First-principles data

When Al3Co2FeNi2 (space group I4mm) is calculated with LDA, the electronic density of states near the Fermi level (within about 0.2 eV) is 0.689 states/eV per atom, the electron spin polarization in an energy window around EF is -28.95 % and the largest on-site spin moment is 2.621 μ_B. When ordered Zn0.5Hg0.5Se0.25Te0.75 (space group Pm) is calculated with PBEsol, the atomic volume is 29.8 Å³ per atom. We ran LAK on ordered Ba0.5Sr0.5ZrO3 (space group P4/mmm) (remark: doubtful: it includes the strain energy of another functional's geometry) and found that its formation energy is -3.63 eV/atom. When AuBr (space group P42/ncm) (+1.2% biaxial strain in the (001) plane) is calculated with HSE06, the calculated lowest direct band-gap energy E_dir is 2.283 eV. When Si2Sn (space group I4/mmm) is calculated with PBE, the electronic density of states near the Fermi level (within about 0.2 eV) is 0.473 states/eV per atom and the mean carrier speed at the Fermi energy is 11.71 10⁵ m/s. We ran PBEsol on Ag3Bi3AuSb (space group Pmm2) and found that its atomic volume is 24.3 Å³ per atom. We ran r²SCAN on CoCu (space group R-3m) and found that its net magnetization is 0.88 Bohr magnetons per atom. We ran LDA on S5Sc2Zn2 (space group P-3m1) and found that its electron effective mass m* is 0.37 m0. We ran optB86b-vdW on ordered W0.25Mo0.75S2 (space group Pmm2) and found that its directional harmonic mean hole mass ⟨1/mh*⟩⁻¹ is 0.749 m0. When AgIn (space group Pm) (+0.8% biaxial strain in the (001) plane) is calculated with r²SCAN, the lattice parameter a is 5.518 Å, the unit cell dimension b is 4.734 Å, the length of lattice vector c is 8.333 Å, the volumetric mass density is 8.784 g cm⁻³, the nearest-neighbor distance averaged over all atoms is 2.896 Å and the minimum first-shell distance around In is 2.875 Å. We ran PBEsol on Ba2NiO6V (space group P4/mmm) and found that its net magnetization is 0.16 Bohr magnetons per atom. We ran PBEsol on Au2Bi (space group P63/mmc) (at 1 GPa) and found that its atomic volume is 21.1 Å³ per atom. In experiments on Au2Bi (Fd-3m) at ambient pressure, the volume is 20.87 Å³/atom (diffraction). When Ga2ScTa (space group Pmmm) is calculated with PBEsol, the atomic volume is 16.8 Å³ per atom. We ran GFN1-xTB (tight binding) on body-centered cubic Pt and found that its E − E_fcc is 10.20 meV/atom. When Cr3LiO8 (space group Pnnm) is calculated with r2SCAN0 (remark: not the ground state), the net magnetization is 0.25 Bohr magnetons per atom. We ran r²SCAN on cubic CsPbBr3 (space group Pm-3m) and found that its elastic stiffness coefficient c44 is 4.86 GPa, its ν (Hill average) is 0.309, its aggregate compressional wave velocity VP is 2.696 km s⁻¹, its isotropic aggregate VS is 1.417 km s⁻¹ and its Debye temperature (elastic) is 136.0 K. As measured, CsPbBr3 (Pm-3m) has a C44 of 2.45 GPa (at 420 K, by inelastic neutron scattering, on a single crystal). When trigonal Se (space group P3221) (+1.6% uniaxial strain along [11-20], other dimensions held) is calculated with optB88-vdW, the E(ε) − E(0) is 0.639 meV/atom and the uniaxial stress σ (positive in tension) is 0.469 GPa. When La2Si3Y2 (space group P-6m2) is calculated with PET-OMAD-S (machine-learned potential), the bulk elastic modulus is 53 GPa. When Al4N3P (space group P-43m) is calculated with PBE, the atomic volume is 12.9 Å³ per atom. When Co (space group Fm-3m) is calculated with PBE, the bulk elastic modulus is 215 GPa. When it is measured, the bulk modulus is 187 GPa (fcc). When cubic NaO3Ta (space group Pm-3m) is calculated with GW (G₀W₀@LDA), the calculated band gap is 3.92 eV. In the lab, NaO3Ta (orthorhombic perovskite, Pnma) shows a band gap of 4.0 eV. We ran MACE-MPA-0+D3(BJ) (machine-learned potential) on ordered SnS0.5Se1.5 (space group P-3m1) (-3% biaxial strain in the (0001) plane) and found that its atomic volume is 23.8 Å³ per atom. When ordered Sn0.5Si0.5O2 (space group P21/c) is calculated with vdW-DF-cx, the atomic volume is 10.1 Å³ per atom. We ran MACE-MPA-0 (machine-learned potential) on ZnGa2GeO6 (space group P-6m2) and found that its elastic stiffness coefficient c11 is 212.4 GPa, its elastic stiffness coefficient c12 is 218.1 GPa, its elastic stiffness coefficient c13 is 52.50 GPa, its elastic stiffness coefficient c33 is 69.94 GPa and its elastic stiffness coefficient c44 is 43.14 GPa. When CdVF5 (space group Cmcm) is calculated with r²SCAN, the largest on-site spin moment is 1.860 μ_B. When Cl5KPb2 (space group I4/mcm) (at 3 GPa) is calculated with PBEsol, the electron effective mass m* is 0.49 m0. When In4AsN3 (space group P-43m) (+0.75% uniaxial strain along [111]) is calculated with PET-MAD-S 1.6 (machine-learned potential), the atomic volume is 18.4 Å³ per atom. We ran HSE06 on Br2Pb (space group Cmce) (-0.5% biaxial strain in the (001) plane) and found that its calculated band gap is 3.42 eV. In the lab, unstrained Br2Pb (Pnma) shows a band gap of 4.1 eV (8 K, two-photon excitation spectroscopy). We ran r²SCAN on CoV2O4 (space group I41/amd) and found that its net magnetization is 0.00 Bohr magnetons per atom. In the lab, CoV2O4 (spinel, Fd-3m) shows a saturation moment per atom of 0.19 μB. When an isolated sheet of GaS (+1.6% uniaxial strain in its plane, at right angles to a shortest lattice vector, other dimensions held) is calculated with PBE, the E(ε) − E(0) is 1.559 meV/atom and the uniaxial membrane stress (negative in compression) is 1.267 N/m. We ran PBE on Cr3Rh2Sn2 (space group P63/mmc) and found that its atomic volume is 17.3 Å³ per atom. We ran LDA (VWN) on rock-salt CMo and found that its electronic density of states near the Fermi level (within about 0.2 eV) is 0.621 states/eV per atom and its mean carrier speed at the Fermi energy is 5.994 10⁵ m/s.